DFT results

Crystal  Space group  System  Method  Remark  Formation energy [eV per atom]  experimental value
ordered GeS₀.₂Se₀.₄Te₀.₄  Cm, monoclinic  -  MACE-MPA-0 (machine-learned potential)  -  -0.15  -
ordered PbS₀.₈Te₀.₂  I4/m, tetragonal  -  PBEsol  -  -0.49  -
TiMo₃Ge₈  Pm, monoclinic  -  PBE+rVV10L  doubtful: it includes the strain energy of another functional's geometry  -0.23  -
MgCd₂Zn₃O₆  Cm, monoclinic  -  revPBE+D3(BJ)  doubtful: it includes the strain energy of another functional's geometry  -1.39  -
marcasite FeTe2  Pnnm  -  SevenNet-0 (machine-learned potential)  -  -0.22  formation enthalpy = -17.2 kcal/mol (298 K)
Sn₂GeSeTe₂  Cm, monoclinic  -  LDA  doubtful: it includes the strain energy of another functional's geometry  -0.23  -
CaB₂C₂  I4/mcm, tetragonal  -  PBEsol  -  -0.35  -
Hf₃GeSi₄O₁₆  P1, triclinic  -  PBE  doubtful: it includes the strain energy of another functional's geometry  -2.79  -
Ga2AlAs3  Pm  -  PBEsol  -  -0.35  -
ordered W₀.₅Mo₀.₅O₃  Amm2, orthorhombic  2D sheet, 1 layer thick  rev-vdW-DF2  -  -2.11  -
tetragonal SrHfO₃  -  -  SevenNet-0 (machine-learned potential)  -  -3.43  SrHfO3 (monoclinic): formation enthalpy = -1783.6 kJ/mol (298 K)
GeSb₂Te₄  R3m, rhombohedral  2D sheet, 1 layer thick  r²SCAN  doubtful: it includes the strain energy of another functional's geometry  -0.08  -
ordered Ge₀.₅Si₀.₅O₂  C222₁, orthorhombic  -  LDA  -  -2.44  -
ordered AlSb₀.₇₅P₀.₂₅  P4̄3m, cubic  -  PBEsol  doubtful: it includes the strain energy of another functional's geometry  -0.19  -
NbVN₂  P3m1, trigonal  -  WC  doubtful: it includes the strain energy of another functional's geometry  -1.13  -
ordered Cd₀.₅Hg₀.₅S  Pmn2₁, orthorhombic  -  PBE  -  -0.42  -
ordered Si₀.₂₅Ge₀.₇₅O₂  P1, triclinic  -  PBEsol  -  -1.91  -
Sn₂PtS₄Se₂  P3m1, trigonal  -  LDA  doubtful: it includes the strain energy of another functional's geometry  -0.46  -
Ca₃MgTe₈  R3̄, rhombohedral  -  r²SCAN  -  -1.08  -
BaZrTe6  Amm2  sheet, 1 layer  MACE-MPA-0 (machine-learned potential)  doubtful: it includes the strain energy of another functional's geometry  -0.69  -
BN  P6̄m2, hexagonal  2D sheet, 1 layer thick  PET-MAD-S 1.6 (machine-learned potential)  doubtful: it includes the strain energy of another functional's geometry  -1.40  -
ScInAlN3  Cc  -  PBEsol  doubtful: it includes the strain energy of another functional's geometry  -1.08  -
L12 Fe₃Pd  -  -  PET-OMat-S (machine-learned potential)  -  0.07  -
ordered In₀.₆₂₅Ga₀.₃₇₅Te  C2, monoclinic  -  SCAN  doubtful: it includes the strain energy of another functional's geometry  -0.30  -
CsRbPtCl₃Br₃  R3m, rhombohedral  -  r²SCAN+D3(BJ)  doubtful: it includes the strain energy of another functional's geometry  -1.46  -
ordered TaAs₁.₅P₀.₅  C2/m, monoclinic  -  MACE-MPA-0 (machine-learned potential)  -  -0.48  -
alpha-PbO2-type GeO₂  Pbcn, orthorhombic  -  SCAN  doubtful: it includes the strain energy of another functional's geometry  -1.82  GeO2 (P3121): formation enthalpy = -550 kJ/mol (298 K, thermochemical tables)
ordered Ge₀.₂₅Sn₀.₅Si₀.₂₅O₂  P3, trigonal  -  PBE+D3  doubtful: it includes the strain energy of another functional's geometry  -1.68  -
Ca₂Mg₂CdO₅  Immm, orthorhombic  -  PBEsol  -  -2.51  -
MnCo  P6̄m2, hexagonal  -  PBE  doubtful: it includes the strain energy of another functional's geometry  0.04  -
In2GaAlSe3S3  P1  -  r²SCAN  -  -0.75  -
Zr₂N  P4₂/mnm, tetragonal  -  rev-vdW-DF2  -  -1.40  -